We ran DFT-PBEsol on VWMoRu in F-43m (remark: without LO-TO splitting) and found that its highest zone-center phonon is 238 cm-1.
We ran DFT (LDA) on BeHgZnTe3 in Imm2 and found that its theoretical smallest direct gap is 0.696 eV.
We ran DFT (LDA) on zinc-blende aluminum arsenide in F-43m ((001) biaxial strain, ε = -0.75%) and found that its energy relative to the unstrained cell is 0.918 meV/atom and its mean in-plane stress, positive in tension is -0.861 GPa.
When MgCdPt2In2 in P-4m2 ((001) biaxial strain, ε = +2%) is calculated with PET-OMAD-S (machine-learned potential), the volume is 21.5 Å³/atom.
As measured, unstrained LaAlO3 (R-3c) has a volume of 10.85 Å³/atom (diffraction). When rhombohedral LAO (+0.8% uniaxial deformation along [0001]) is calculated with PET-OMAD-S (machine-learned potential), the volume is 11.0 Å³/atom.
When Ca2LaNbO6 in R3 ((0001) biaxial strain, ε = +1%) is calculated with DFT-HSE06, the theoretical band gap is 5.31 eV.
We ran PET-OMat-S (machine-learned potential) on TaMoSi3C5 in R3m and found that its formation energy is 0.10 eV/atom.
We ran PBEsol+DMFT on Y2PdCdAl4 in Amm2 and found that its largest lasting moment of a d shell in the paramagnet is 0.013 μB, its largest instantaneous moment of a d shell is 0.749 μB and its mass enhancement of the quasiparticles is 1.002.
We ran mBJ on Al3PAs2 in I-4m2 and found that its theoretical band gap is 2.20 eV.
When W3V in Cmcm is calculated with DFT-PBEsol, the bulk modulus is 292 GPa.
We ran optB88-vdW on RbAgAsCl6 in C2 and found that its formation energy is -1.06 eV/atom.
When TiTa2AlC2 in P6_3/mmc is calculated with DFT (LDA) (remark: doubtful: it includes the strain energy of another functional's geometry), the formation energy is -0.74 eV/atom.
When Ge4S7Te in R3m is calculated with DFT-r2SCAN, the formation energy is -0.18 eV/atom.
We ran MACE-MPA-0 (machine-learned potential) on Pb4Bi2O in I4/mmm (remark: without LO-TO splitting) and found that its highest zone-center phonon is 82 cm-1.
We ran DFT-r2SCAN on AlGaSe5 in I-4 (at 1.5 GPa) and found that its volume is 23.9 Å³/atom.
We ran DFT-HSE06 on Sr2Ag6Al3Ga in P-6m2 (remark: doubtful) and found that its density of states within about 0.4 eV of the Fermi level is 0.366 states/eV per atom.
When Cs2Rb2NaAg3S4 in Fmm2 (at the lattice parameters of Cs2Rb2K3NaS4) is calculated with DFT-HSE06, the theoretical band gap is 1.72 eV.
We ran DFT-r2SCAN on TaNbAsP in Pc ((010) biaxial strain, ε = +1.5%) (remark: without LO-TO splitting) and found that its highest zone-center phonon is 361 cm-1.
When Mg4Rh2SnGe in P-6m2 is calculated with PET-MAD-S 1.6 (machine-learned potential) (remark: without LO-TO splitting), the highest zone-center phonon is 310 cm-1.
When In4AlSb5 in I-4 is calculated with r2SCAN+D3(BJ), the volume is 33.4 Å³/atom.
We ran WC on SnHf3CGe3 in P3m1 (remark: doubtful: it includes the strain energy of another functional's geometry) and found that its formation energy is 0.54 eV/atom.
We ran DFT-PBEsol on Sb2SO6 in C2/c and found that its electron effective mass is 0.75 m_e.
We ran DFT-r2SCAN on YPt2Ag3 in Imm2 and found that its formation energy is -0.50 eV/atom.
We ran mBEEF on KCsAl2Si2 in P4mm and found that its formation energy is -0.11 eV/atom.